First-principles data

Formula; Space group; Case; Method; Remark; Result; measured
NaCl-type samarium monosulfide; -; 4f electrons in the valence; r²SCAN+rVV10; -; "elastic constant C33 163 GPa; elastic constant C44 29.3 GPa; elastic constant C66 29.3 GPa"; C44 = 25.5 GPa
MnWO4; P2/c; -; BLYP; the highest polar mode's; TO phonon at Γ 766 cm⁻¹; -
Nb4AlC3; P6_3/mmc, #194; -; r²SCAN+rVV10; -; cohesive energy 7.41 eV per atom; -
spinel FeV2O4; -; -; r²SCAN+D3; D3 may have made this false; energy of formation -2.3 eV per atom; -